{"compound": "Ag₂LaO₄", "space_group": "C2/c", "system": "absolute temperature 600 K", "method": "r²SCAN", "lattice thermal conductivity (a) [W/(m K)]": 5.2, "lattice thermal conductivity (b) [W/(m K)]": 5.3, "lattice thermal conductivity (c) [W/(m K)]": 5.1}
{"compound": "Mg₆O₈Pd", "space_group": "Fm3̄m", "system": "absolute temperature 600 K", "method": "r²SCAN", "lattice thermal conductivity [W/(m K)]": 8.2, "isotopically pure lattice thermal conductivity [W/(m K)]": 8.3, "lattice thermal conductivity in 100 nm grains [W/(m K)]": 6.0, "lattice thermal diffusivity [mm²/s]": 2.2, "isochoric heat capacity [MJ/(m³ K)]": 3.82, "heat capacity weighted anharmonic linewidth percent of frequency": 2.3}
{"compound": "GaSe", "space_group": "C2/m", "system": "absolute temperature 300 K", "method": "r²SCAN+rVV10", "lattice thermal conductivity (a) [W/(m K)]": 3.0, "lattice thermal conductivity (b) [W/(m K)]": 15, "lattice thermal conductivity (c) [W/(m K)]": 3.9, "measured": "GaSe (P-6m2): thermal conductivity = 16.2 W/(m K) (single crystal, in the basal plane, 300 K, read from curves of Guseinov & Rasulov 1966), thermal conductivity = 2 W/(m K) (single crystal, along c, 300 K, read from curves of Guseinov & Rasulov 1966)"}
{"compound": "BiInO₃", "space_group": "R3̄", "system": "absolute temperature 300 K", "method": "r²SCAN", "lattice thermal conductivity [W/(m K)]": 3.1, "isotopically pure lattice thermal conductivity [W/(m K)]": 3.1, "lattice thermal conductivity in 100 nm grains [W/(m K)]": 2.4, "lattice thermal diffusivity [mm²/s]": 1.3, "isochoric heat capacity [MJ/(m³ K)]": 2.45, "heat capacity weighted anharmonic linewidth percent of frequency": 5.0}
{"compound": "Ta2PdSe2S4", "space_group": "C2/m", "system": "at 300 K", "method": "r²SCAN+rVV10", "lattice thermal conductivity (a) [W/(m K)]": 2.5, "lattice thermal conductivity (b) [W/(m K)]": 31, "lattice thermal conductivity (c) [W/(m K)]": 11}
{"compound": "AsBaBiO₆", "space_group": "P312", "system": "absolute temperature 600 K", "method": "r²SCAN", "lattice thermal conductivity (a) [W/(m K)]": 2.7, "lattice thermal conductivity (b) [W/(m K)]": 2.7, "lattice thermal conductivity (c) [W/(m K)]": 1.7}
{"compound": "CuNiO₂", "space_group": "C2/m", "system": "absolute temperature 600 K", "method": "r²SCAN+U", "lattice thermal conductivity (a) [W/(m K)]": 10, "lattice thermal conductivity (b) [W/(m K)]": 14, "lattice thermal conductivity (c) [W/(m K)]": 13}
{"compound": "MgB4", "space_group": "Pnma", "system": "at 600 K", "method": "r²SCAN", "lattice thermal conductivity (a) [W/(m K)]": 5.4, "lattice thermal conductivity (b) [W/(m K)]": 9.4, "lattice thermal conductivity (c) [W/(m K)]": 6.4}
{"compound": "Cr₂FeS₃Se", "space_group": "Cm", "system": "absolute temperature 300 K", "method": "r²SCAN", "lattice thermal conductivity [W/(m K)]": 3.1, "isotopically pure lattice thermal conductivity [W/(m K)]": 3.1, "lattice thermal conductivity in 100 nm grains [W/(m K)]": 2.3, "lattice thermal diffusivity [mm²/s]": 1.5, "isochoric heat capacity [MJ/(m³ K)]": 2.13, "heat capacity weighted anharmonic linewidth percent of frequency": 2.1}
{"compound": "Cr₃RbS₃", "space_group": "P6₃/m", "system": "absolute temperature 300 K", "method": "r²SCAN", "lattice thermal conductivity [W/(m K)]": 3.1, "isotopically pure lattice thermal conductivity [W/(m K)]": 3.2, "lattice thermal conductivity in 100 nm grains [W/(m K)]": 2.6, "lattice thermal diffusivity [mm²/s]": 1.8, "isochoric heat capacity [MJ/(m³ K)]": 1.72, "heat capacity weighted anharmonic linewidth percent of frequency": 1.3}
{"compound": "Ba₂Sb₂Sr", "space_group": "P3̄m1", "system": "absolute temperature 300 K", "method": "r²SCAN+rVV10", "lattice thermal conductivity [W/(m K)]": 1.1, "isotopically pure lattice thermal conductivity [W/(m K)]": 1.1, "lattice thermal conductivity in 100 nm grains [W/(m K)]": 0.82, "lattice thermal diffusivity [mm²/s]": 1.1, "isochoric heat capacity [MJ/(m³ K)]": 0.97, "heat capacity weighted anharmonic linewidth percent of frequency": 3.6}
{"compound": "Ca₃O₄Sr", "space_group": "Pm3̄m", "system": "absolute temperature 300 K", "method": "r²SCAN", "lattice thermal conductivity [W/(m K)]": 11, "isotopically pure lattice thermal conductivity [W/(m K)]": 11, "lattice thermal conductivity in 100 nm grains [W/(m K)]": 5.9, "lattice thermal diffusivity [mm²/s]": 4.5, "isochoric heat capacity [MJ/(m³ K)]": 2.43, "heat capacity weighted anharmonic linewidth percent of frequency": 3.0}
{"compound": "Pr₄S₁₂Si₃", "space_group": "R3c", "system": "absolute temperature 600 K", "method": "r²SCAN", "lattice thermal conductivity (a) [W/(m K)]": 0.37, "lattice thermal conductivity (b) [W/(m K)]": 0.37, "lattice thermal conductivity (c) [W/(m K)]": 0.52}
{"compound": "NASICON-type KO₁₂P₃Sn₂", "system": "absolute temperature 600 K", "method": "r²SCAN", "lattice thermal conductivity (a) [W/(m K)]": 1.1, "lattice thermal conductivity (b) [W/(m K)]": 1.1, "lattice thermal conductivity (c) [W/(m K)]": 1.1}
{"compound": "Ca₂O₄Si", "space_group": "P2₁/c", "system": "absolute temperature 600 K", "method": "r²SCAN", "lattice thermal conductivity [W/(m K)]": 2.3, "isotopically pure lattice thermal conductivity [W/(m K)]": 2.3, "lattice thermal conductivity in 100 nm grains [W/(m K)]": 2.0, "lattice thermal diffusivity [mm²/s]": 0.82, "isochoric heat capacity [MJ/(m³ K)]": 2.77, "heat capacity weighted anharmonic linewidth percent of frequency": 4.3}
{"compound": "CuGaSSe", "space_group": "Cc", "system": "absolute temperature 600 K", "method": "r²SCAN", "lattice thermal conductivity (a) [W/(m K)]": 3.4, "lattice thermal conductivity (b) [W/(m K)]": 3.0, "lattice thermal conductivity (c) [W/(m K)]": 3.6}
{"compound": "PtSi3As2", "space_group": "P1", "system": "at 600 K", "method": "r²SCAN", "lattice thermal conductivity [W/(m K)]": 11, "isotopically pure lattice thermal conductivity [W/(m K)]": 11, "lattice thermal conductivity in 100 nm grains [W/(m K)]": 5.4, "lattice thermal diffusivity [mm²/s]": 5.2, "isochoric heat capacity [MJ/(m³ K)]": 2.14, "heat capacity weighted anharmonic linewidth percent of frequency": 0.75}
{"compound": "Bi₂Pd₄Sb₂Zr₃", "space_group": "I4̄2m", "system": "absolute temperature 600 K", "method": "r²SCAN", "lattice thermal conductivity (a) [W/(m K)]": 3.1, "lattice thermal conductivity (b) [W/(m K)]": 3.1, "lattice thermal conductivity (c) [W/(m K)]": 3.0}
{"compound": "AsGdOZn", "space_group": "P4/nmm", "system": "absolute temperature 600 K", "method": "r²SCAN", "lattice thermal conductivity [W/(m K)]": 3.0, "isotopically pure lattice thermal conductivity [W/(m K)]": 3.0, "lattice thermal conductivity in 100 nm grains [W/(m K)]": 2.4, "lattice thermal diffusivity [mm²/s]": 1.3, "isochoric heat capacity [MJ/(m³ K)]": 2.30, "heat capacity weighted anharmonic linewidth percent of frequency": 4.6}
{"compound": "Ca₂O₄Pt", "space_group": "Cmmm", "system": "absolute temperature 600 K", "method": "r²SCAN", "lattice thermal conductivity [W/(m K)]": 10, "isotopically pure lattice thermal conductivity [W/(m K)]": 11, "lattice thermal conductivity in 100 nm grains [W/(m K)]": 7.6, "lattice thermal diffusivity [mm²/s]": 3.9, "isochoric heat capacity [MJ/(m³ K)]": 2.69, "heat capacity weighted anharmonic linewidth percent of frequency": 2.4}
{"compound": "AsLaO₃", "space_group": "P2₁/m", "system": "absolute temperature 300 K", "method": "r²SCAN", "lattice thermal conductivity (a) [W/(m K)]": 2.6, "lattice thermal conductivity (b) [W/(m K)]": 2.1, "lattice thermal conductivity (c) [W/(m K)]": 1.9}
{"compound": "ilmenite MgO₃Sn", "system": "absolute temperature 300 K", "method": "r²SCAN", "lattice thermal conductivity [W/(m K)]": 14, "isotopically pure lattice thermal conductivity [W/(m K)]": 14, "lattice thermal conductivity in 100 nm grains [W/(m K)]": 7.0, "lattice thermal diffusivity [mm²/s]": 5.0, "isochoric heat capacity [MJ/(m³ K)]": 2.74, "heat capacity weighted anharmonic linewidth percent of frequency": 1.2, "measured": "MgO3Sn (phase not stated): thermal conductivity = 0.0808 W/(cm K), or 8.08 W/(m K) (321.7 K, bulk density 5.18 g/cm3, water absorption 0.26%)"}
{"compound": "EuLa₂S₄", "space_group": "I4̄2d", "system": "absolute temperature 300 K", "method": "r²SCAN", "lattice thermal conductivity (a) [W/(m K)]": 2.0, "lattice thermal conductivity (b) [W/(m K)]": 2.0, "lattice thermal conductivity (c) [W/(m K)]": 2.2}
{"compound": "AsRuSb", "space_group": "Pmn2₁", "system": "absolute temperature 300 K", "method": "r²SCAN", "lattice thermal conductivity [W/(m K)]": 24, "isotopically pure lattice thermal conductivity [W/(m K)]": 25, "lattice thermal conductivity in 100 nm grains [W/(m K)]": 14, "lattice thermal diffusivity [mm²/s]": 12, "isochoric heat capacity [MJ/(m³ K)]": 2.02, "heat capacity weighted anharmonic linewidth percent of frequency": 0.28}
{"compound": "π-BGdO₃", "space_group": "C2/c", "system": "absolute temperature 300 K", "method": "r²SCAN", "lattice thermal conductivity (a) [W/(m K)]": 6.6, "lattice thermal conductivity (b) [W/(m K)]": 6.7, "lattice thermal conductivity (c) [W/(m K)]": 7.8}
{"compound": "Ba₂CoNbO₆", "space_group": "I4/mmm", "system": "absolute temperature 300 K", "method": "r²SCAN+U", "lattice thermal conductivity (a) [W/(m K)]": 4.3, "lattice thermal conductivity (b) [W/(m K)]": 4.3, "lattice thermal conductivity (c) [W/(m K)]": 6.7}
{"compound": "AlVO3", "space_group": "P21/m", "system": "at 600 K", "method": "r²SCAN+U", "lattice thermal conductivity (a) [W/(m K)]": 9.5, "lattice thermal conductivity (b) [W/(m K)]": 14, "lattice thermal conductivity (c) [W/(m K)]": 9.7}
{"compound": "HP2-S₂Si", "space_group": "P2₁/c", "system": "absolute temperature 600 K", "method": "r²SCAN", "lattice thermal conductivity [W/(m K)]": 1.7, "isotopically pure lattice thermal conductivity [W/(m K)]": 1.7, "lattice thermal conductivity in 100 nm grains [W/(m K)]": 1.4, "lattice thermal diffusivity [mm²/s]": 1.0, "isochoric heat capacity [MJ/(m³ K)]": 1.72, "heat capacity weighted anharmonic linewidth percent of frequency": 1.7}
{"compound": "NiO₄Te", "space_group": "Imma", "system": "absolute temperature 300 K", "method": "r²SCAN+U", "lattice thermal conductivity [W/(m K)]": 15, "isotopically pure lattice thermal conductivity [W/(m K)]": 15, "lattice thermal conductivity in 100 nm grains [W/(m K)]": 8.3, "lattice thermal diffusivity [mm²/s]": 6.3, "isochoric heat capacity [MJ/(m³ K)]": 2.33, "heat capacity weighted anharmonic linewidth percent of frequency": 1.3}
{"compound": "orthorhombic N₄Zr₃", "system": "absolute temperature 300 K", "method": "r²SCAN", "lattice thermal conductivity [W/(m K)]": 5.0, "isotopically pure lattice thermal conductivity [W/(m K)]": 5.1, "lattice thermal conductivity in 100 nm grains [W/(m K)]": 4.0, "lattice thermal diffusivity [mm²/s]": 2.0, "isochoric heat capacity [MJ/(m³ K)]": 2.52, "heat capacity weighted anharmonic linewidth percent of frequency": 2.3}
{"compound": "La₂O₂S", "space_group": "P6₃/mmc", "system": "absolute temperature 300 K", "method": "r²SCAN", "lattice thermal conductivity [W/(m K)]": 10, "isotopically pure lattice thermal conductivity [W/(m K)]": 10, "lattice thermal conductivity in 100 nm grains [W/(m K)]": 5.8, "lattice thermal diffusivity [mm²/s]": 5.5, "isochoric heat capacity [MJ/(m³ K)]": 1.83, "heat capacity weighted anharmonic linewidth percent of frequency": 1.6, "measured": "La2O2S (hexagonal, P-3m1): thermal conductivity = 0.05 W/(cm K) (single crystal)"}
{"compound": "BaY2Ge3O10", "space_group": "P21/m", "system": "at 600 K", "method": "r²SCAN", "lattice thermal conductivity (a) [W/(m K)]": 1.9, "lattice thermal conductivity (b) [W/(m K)]": 1.6, "lattice thermal conductivity (c) [W/(m K)]": 1.9}